Computed values

We ran HSE03+SOC on Cd4ZnS4Se (Imm2) and found that its theoretical direct gap E_g,dir is 1.732 eV. When a (001)-oriented clinopyroxene NaScGe2O6 surface (5.3 Å film) is calculated with r²SCAN+D3(BJ)-ATM, the theoretical direct gap E_g,dir is 2.893 eV. We ran DFT (PBEsol) on the (010) surface of Hg2Zn3Se4Te (Imm2) (8.4 Å film) and found that its theoretical direct gap E_g,dir is 0.540 eV. We ran HISS on NaYTl2Cl6 (R-3) and found that its theoretical direct gap E_g,dir is 5.743 eV. We ran HSE06@PBE on the (110) surface of Ba2YNbO6 (Fm-3m) (8.9 Å film) and found that its theoretical direct gap E_g,dir is 3.786 eV. Measurements on bulk Ba2YNbO6 (Fm-3m) find a band gap of 3.8 eV (powder, diffuse reflectance). We ran HSE03 on a (001)-oriented foordite tin niobate surface (8.3 Å film) and found that its theoretical direct gap E_g,dir is 3.302 eV. When a two-dimensional (2D) nanosheet of Hf3Zr2S9Te (Cm) (2 layers) is calculated with rVV10, the theoretical direct gap E_g,dir is 0.176 eV. We ran HSE06 hybrid DFT on a (110)-oriented NaCaP surface (F-43m) (9.5 Å film) and found that its theoretical direct gap E_g,dir is 2.165 eV. We ran DFT (PBEsol) on a (010)-oriented NaHClBr surface (Cm) (6.6 Å film) and found that its theoretical direct gap E_g,dir is 4.570 eV. We ran r2SCAN meta-GGA on a (11-20)-oriented CsYCdBr6 surface (P312) (10.7 Å film) and found that its theoretical direct gap E_g,dir is 3.697 eV. We ran HSE06 hybrid DFT on KBiTe2 (R-3m) and found that its theoretical direct gap E_g,dir is 1.849 eV. When a (10-10)-oriented PbSnPo2 surface (R-3m) (8.0 Å film) is calculated with HISS, the theoretical direct gap E_g,dir is 0.967 eV. When a (11-20)-oriented InGa4NAs4 surface (R3m) (5.9 Å film) is calculated with HISS, the theoretical direct gap E_g,dir is 1.502 eV. We ran HSE06 hybrid DFT on a (010)-oriented Cd2ZnSeTe2 surface (Cm) (8.8 Å film) and found that its theoretical direct gap E_g,dir is 2.364 eV. We ran HSE06 hybrid DFT on Sr2Pb (Pnma) and found that its theoretical direct gap E_g,dir is 0.194 eV. We ran HSE06 hybrid DFT on a (010)-oriented BaAsF surface (C2/m) (6.7 Å film) and found that its theoretical direct gap E_g,dir is 1.027 eV. When a (110)-oriented germanium ditelluride surface (I-42d) (10.3 Å film) is calculated with HSE06 hybrid DFT, the theoretical direct gap E_g,dir is 0.996 eV. When a (010)-cut slab of IrAsTe (about 12 Å thick, with S for the outermost Te) is calculated with optB88-vdW, the theoretical direct gap E_g,dir is 0.786 eV. We ran r2SCAN meta-GGA on the (100) surface of Al5P2As3 (C2) (4.4 Å film) and found that its theoretical direct gap E_g,dir is 0.446 eV. When a (100)-oriented ordered PbSe0.5Te0.5 surface (I41/amd) (15.7 Å film) is calculated with HISS+SOC, the theoretical direct gap E_g,dir is 0.334 eV. As measured, bulk PbSe0.5Te0.5 (alloy, Fm-3m) has a band gap of 0.3 eV (300 K, optical gap). We ran HSE06@PBE on the (010) surface of InGaAl2P2Sb2 (Cm) (6.2 Å film) and found that its theoretical direct gap E_g,dir is 1.352 eV. When a (100)-oriented SrPd2P4 surface (I4/mmm) (13.8 Å film) is calculated with HISS (remark: doubtful), the theoretical direct gap E_g,dir is 0.649 eV. We ran WC on a (010)-oriented Ge5S2SeTe2 surface (Cm) (7.9 Å film) and found that its theoretical direct gap E_g,dir is 0.615 eV. When Rb2GeClBr3 (Immm) is calculated with DFT-LDA, the theoretical direct gap E_g,dir is 1.264 eV.